First-principles data

Q: What does GGA-PBE give for Ta3Al3C5 (No. 194)?
A: The N(E) within ~0.4 eV of E_F is 0.256 states/eV per atom.

Task: estimate the HSE result for CdZn3Se2Te2 (Pm).
Answer: computed band gap 1.53 eV

Task: estimate the GGA-PBEsol result for Fe3IrPt3Ni5 (No. 47).
Answer: computed band gap 0.00 eV

Task: estimate the PBE+D2 result for TiSiC2 (No. 156).
Answer: formation energy -0.16 eV/atom

Q: What does PBE+U give for Mg4GdZn2Al6 (Immm)?
A: The mean atomic volume is 19.8 Å³/atom.

Q: What does HSE06@PBE give for AlTaO4 (aluminium tantalate) (No. 115)?
A: The computed direct gap E_g,dir is 5.099 eV.

Q: What does GGA-PBEsol give for In2Ga3AlAs6 (No. 156) (+0.5% biaxial strain in the (0001) plane)?
A: The strain energy per atom is 0.463 meV atom⁻¹ and the ⟨σ_∥⟩ (tension positive) is 0.669 GPa.

Q: What does PBE+D3(BJ) give for SbVAs2Cl2 (P3m1) (on the lattice of SbNbAs2Cl2)?
A: The N(E) within ~0.2 eV of E_F is 0.578 states/eV per atom, the spin polarization P close to the Fermi level is 4.69 % and the largest local magnetic moment (spin contribution) is 0.598 μ_B.

Task: estimate the GGA-PBE result for Ba2SrTi3O9 (No. 65).
Answer: electron effective mass 0.60 mₑ

Task: estimate the HSE result for BaCaTi2O6 (Amm2).
Answer: computed band gap 3.56 eV

Task: estimate the r²SCAN result for KCuH2O2 (No. 5) (at 2.5 GPa).
Answer: electron effective mass 0.80 mₑ

Q: What does LDA give for ordered In0.5Ga0.5P (No. 156)?
A: The formation energy is -0.27 eV/atom.

Q: What does PBE+U give for Ca2GdIn2P4 (Pnnm)?
A: The unit cell dimension a is 6.456 Å, the b-axis lattice constant is 15.89 Å and the c-axis length is 4.227 Å.

Q: What does GGA-PBE give for LiMnAsO4 (lithium manganese arsenate) (No. 82) (+0.8% uniaxial strain along [001])?
A: The mean atomic volume is 14.1 Å³/atom.

Q: What does GGA-PBEsol give for RuCo2Cu (No. 12) (+3.6% uniaxial strain along [010]) (remark: not the ground state)?
A: The N(E) within ~0.2 eV of E_F is 1.492 states/eV per atom, the mean Fermi speed is 2.107 10⁵ m/s, the spin polarization P close to the Fermi level is -10.21 %, the largest local magnetic moment (spin contribution) is 1.131 μ_B, the strain energy per atom is 9.552 meV atom⁻¹ and the longitudinal stress in uniaxial tension (+) or compression (−) is 7.182 GPa.

Task: estimate the r²SCAN result for TlCrRhO4 (C2/c).
Answer: net magnetic moment μ 0.00 μB/atom

Experiment gives unstrained PtTe (R-3m) a band gap of 0 eV (a metal, no gap).
Task: estimate the rev-vdW-DF2 result for PtTe (No. 166) (+0.5% biaxial strain in the (0001) plane).
Answer: computed band gap 0.00 eV

Task: estimate the LDA result for In2AlP2As (No. 8) (+1% uniaxial strain along [010]).
Answer: mean atomic volume 24.2 Å³/atom

As measured, Mg0.5Zn0.5O (alloy, P63mc) has a band gap of 4.5 eV (film).
Task: estimate the GGA-PBEsol result for ordered Mg0.5Zn0.5O (No. 12) (at 2.5 GPa).
Answer: computed band gap 2.22 eV

Task: estimate the PET-MAD-S 1.6 (machine-learned potential) result for NaMgBi (No. 129).
Answer: mean atomic volume 28.9 Å³/atom

Task: estimate the optB88-vdW result for TaNb3As2P2 (No. 25) (-1.2% uniaxial strain along [001]).
Answer: N(E) within ~0.2 eV of E_F 0.171 states/eV per atom

Task: estimate the GGA-PBEsol result for BaSrRu2O6 (Imm2).
Answer: net magnetic moment μ 0.35 μB/atom

Task: estimate the PET-OMat-S+D3(BJ) (machine-learned potential) result for NaLaTi2O6 (sodium lanthanum titanate) (No. 123) (+1% biaxial strain in the (110) plane).
Answer: strain energy per atom 2.480 meV atom⁻¹ and ⟨σ_∥⟩ (tension positive) 3.350 GPa

Task: estimate the PBE+D3(BJ) result for BiSbTe3 (C2/m).
Answer: Te-site bond distance averaged over the first neighbor shell 3.094 Å

Task: estimate the MACE-MPA-0+D3(BJ) (machine-learned potential) result for Si2CO6 (No. 21) (at 2.5 GPa).
Answer: mean atomic volume 11.5 Å³/atom

Task: estimate the revPBE+SOC result for a two-dimensional structure of MoTe2 (molybdenum ditelluride).
Answer: frequency of the lowest Γ-point optical mode (negative values denote imaginary frequencies) 112.2 cm⁻¹

When unstrained InSe (P63/mmc) is measured, the highest zone-centre phonon is 227 cm⁻¹ (micro-Raman at room temperature).
Task: estimate the MACE-MPA-0+D3(BJ) (machine-learned potential) result for β-indium monoselenide (+1.5% biaxial strain in the (0001) plane) (remark: without LO-TO splitting).
Answer: top zone-centre optical mode 214 cm⁻¹

Q: What does PBE+D3(BJ) give for Al2B2N2AsP (No. 187) (+2.4% shear strain between [11-20] and [0001])?
A: The frequency of the lowest Γ-point optical mode (negative values denote imaginary frequencies) is -101.2 cm⁻¹.

Task: estimate the GGA-PBEsol result for Ba2NiCrO6 (No. 123).
Answer: mass per unit volume 6.441 g/cm³, mean NN distance 2.023 Å and unit cell dimension a 3.786 Å

Q: What does GGA-PBEsol give for cubic boron arsenide?
A: The formation energy is -0.04 eV/atom.

Q: What does GGA-PBE give for Na3LiZn2S4 (Imm2) (+2.4% uniaxial strain along [100], other dimensions held)?
A: The electron effective mass is 0.23 mₑ.

Task: estimate the PBEsol+U result for Li2MnF5 (No. 15) (remark: not the ground state).
Answer: largest local magnetic moment (spin contribution) 3.693 μ_B